Simulation summary

When RuZr3Ni2Si3 [P3m1, No. 156] is calculated with SevenNet-0 (machine-learned potential), the volume is 17.4 Å3/atom.
When rhodium dioxide [Fm-3m, No. 225] is calculated with MACE-MPA-0 (machine-learned potential), the volume is 9.6 Å3/atom.
We ran MACE-MPA-0 (machine-learned potential) on Mg2CdGe3O6 [Cm, No. 8] and found that its volume is 15.9 Å3/atom.
When lithium iron nitride [Ibam, No. 72] is calculated with PBEsol, the volume is 8.6 Å3/atom.
We ran PET-MAD-S 1.6 (machine-learned potential) on ordered In0.5Al0.5N [P-4m2, No. 115] and found that its volume is 12.8 Å3/atom.
When BaPbTi2O6 [Fm-3m] is calculated with PBEsol, the volume is 12.4 Å3/atom.
When ordered In0.5Ga0.5Te [I222, No. 23] (-1.5% biaxial strain in the (001) plane) is calculated with PBE, the volume is 30.7 Å3/atom.
When PtAu [P-6m2, No. 187] (+1% uniaxial strain along [0001]) is calculated with r2SCAN, the volume is 16.5 Å3/atom.
We ran PET-OMAD-S (machine-learned potential) on B2 MgAg [Pm-3m, No. 221] (+3% uniaxial strain along [110]) and found that its volume is 17.9 Å3/atom. As measured, unstrained MgAg (Pm-3m) has a volume of 18.00 Å³/atom (diffraction).
When ordered Ga0.5Al0.5As [Pm, No. 6] is calculated with r2SCAN, the volume is 22.8 Å3/atom.
When W4SeTe7 [Pm] is calculated with PBE+D3(BJ), the volume is 24.2 Å3/atom.
We ran PBE on chalcopyrite copper gallium diselenide (+1.5% biaxial strain in the (001) plane) and found that its volume is 22.9 Å3/atom. Measurements on unstrained CuGaSe2 (I-42d) find a volume of 21.76 Å³/atom (293 K, diffraction).
We ran r2SCAN on Hf3Ni2Si3 [Cmcm, No. 63] (+0.5% biaxial strain in the (001) plane) and found that its volume is 15.2 Å3/atom. Measurements on unstrained Hf3Ni2Si3 (Cmcm) find a volume of 15.35 Å³/atom (diffraction).
We ran LDA on B2 RuHf and found that its volume is 16.1 Å3/atom. When it is measured, the volume is 16.90 Å³/atom (diffraction).
We ran revPBE on PbSnSTe [R3m, No. 160] (+1.2% biaxial strain in the (11-20) plane) and found that its volume is 32.0 Å3/atom.
When silica [Cc, No. 9] (+3% uniaxial strain along [010]) is calculated with PET-OMat-S (machine-learned potential), the volume is 16.2 Å3/atom. When unstrained SiO2 (Cc) is measured, the volume is 14.74 Å³/atom (diffraction).
We ran PBEsol on L1₁-ordered PtCu and found that its volume is 13.4 Å3/atom.
When Ta4Nb2N3 [Cm, No. 8] is calculated with PET-OMat-S (machine-learned potential), the volume is 13.6 Å3/atom.
We ran PBE on ordered Ag3P0.5As0.5 [P-6m2, No. 187] and found that its volume is 18.8 Å3/atom.
When β-antimony tetroxide [C2/c, No. 15] (+1.5% uniaxial strain along [100]) is calculated with PBEsol, the volume is 12.9 Å3/atom. Experiment gives unstrained SbO2 (C2/c) a volume of 12.66 Å³/atom (diffraction).
We ran PBEsol on TiAl [I41/amd] and found that its volume is 16.0 Å3/atom.
When CdHgSe2 [R3m] is calculated with PBE, the volume is 30.2 Å3/atom.
When AuAlTeSe [P4/nmm, No. 129] (-0.5% biaxial strain in the (001) plane) is calculated with rev-vdW-DF2, the volume is 23.3 Å3/atom.
When rhodium is calculated with r2SCAN, the volume is 13.7 Å3/atom. In experiments on it, the volume is 13.75 Å³/atom (diffraction).
We ran PBEsol on Ti2TaMo3 [Cmmm] (-1% biaxial strain in the (001) plane) and found that its volume is 15.6 Å3/atom.
When SiRu [R-3m] is calculated with PW91, the volume is 13.5 Å3/atom.
When silicon carbide [P-6m2, No. 187] is calculated with PBE, the volume is 11.1 Å3/atom. In the lab, SiC (27-layer polytype, R3m) shows a volume of 10.34 Å³/atom (diffraction).
When ordered Ba0.5Sr0.5Hf0.5Ti0.5O3 [P4/nmm, No. 129] is calculated with PBEsol, the volume is 13.2 Å3/atom.
When strontium orthoplumbate [Pbam, No. 55] (-1.5% uniaxial strain along [100]) is calculated with PBEsol, the volume is 15.5 Å3/atom. In the lab, unstrained Sr2PbO4 (Pbam) shows a volume of 15.47 Å³/atom (diffraction).
We ran MACE-MPA-0 (machine-learned potential) on zirconia [P42/nmc, No. 137] (+2.4% uniaxial strain along [001]) and found that its volume is 12.0 Å3/atom. As measured, unstrained ZrO2 (P42/nmc) has a volume of 11.16 Å³/atom (diffraction).
We ran SevenNet-l3i5 (machine-learned potential) on HfZrS3O [Amm2] and found that its volume is 19.9 Å3/atom.
We ran SevenNet-l3i5 (machine-learned potential) on Ba2HfMnO6 [P4/mmm, No. 123] (remark: not the ground state) and found that its volume is 13.8 Å3/atom.